Simulation summary

Calculations on NaBaSF (P4/nmm, No. 129) with PET-MAD-S 1.6 (machine-learned potential) yield a volume of 22.6 Å³/atom.
With rVV10, we obtain for NbWS3Se (P3m1) a volume of 20.0 Å³/atom.
Calculations on YScIn2N4 (I4/mmm) (at 16 GPa) with GGA-PBEsol yield a volume of 11.8 Å³/atom.
Calculations on TiSi2C3 (P3m1) (+1% biaxial strain in the (10-10) plane) with r²SCAN yield a volume of 11.4 Å³/atom.
With TM, we obtain for Nb2InC (R-3m) a volume of 15.7 Å³/atom.
With HSE03, we obtain for HfNbC (Pmn21, No. 31) a volume of 15.1 Å³/atom.
With r²SCAN, we obtain for LaSb2O4I (P4/mmm, No. 123) a volume of 18.5 Å³/atom.
With r²SCAN, we obtain for Zn2SnSiAs4 (I-4, No. 82) a volume of 23.3 Å³/atom.
Calculations on NaCuS (P63/mmc, No. 194) with WC yield a volume of 17.7 Å³/atom.
With MACE-MPA-0 (machine-learned potential), we obtain for HfZr3C (Pm-3m, No. 221) a volume of 19.6 Å³/atom.
Calculations on AgIn3Ga2S4Se4 (P-4) with r²SCAN yield a volume of 25.8 Å³/atom.
With GGA-PBEsol, we obtain for FeAl2Si (P63/mmc) a volume of 13.1 Å³/atom.
With HSE, we obtain for ZnTeO4 (P2/c) (at 4 GPa) a volume of 10.9 Å³/atom.
Calculations on Ta2S5 (C2/c, No. 15) with r²SCAN+D3(BJ)-ATM yield a volume of 21.2 Å³/atom.
Calculations on Ba2AlTaO6 (Fm-3m) (at 2 GPa) with r²SCAN yield a volume of 12.5 Å³/atom.
Calculations on In2Te5 (C2/m, No. 12) (ε_[010] = +2.25%, uniaxial) with r²SCAN+D3(BJ) yield a volume of 35.0 Å³/atom. Experiment gives unstrained In2Te5 (C2/c) a volume of 35.19 Å³/atom (diffraction).